{"formula": "N2 S1 Zr2", "sg": "P6_3/mmc", "xc": "GW (G₀W₀@r2SCAN)", "calculated E_gap [eV]": 1.50, "lab value": "N2 S1 Zr2 (P63/mmc): optical gap = 2.9 eV (film, nanostructure, 99 nm, ellipsometry)"}
{"formula": "Fe2 O24 P6 Sn1 Ti3", "sg": "P1", "xc": "HSE", "calculated E_gap [eV]": 1.41}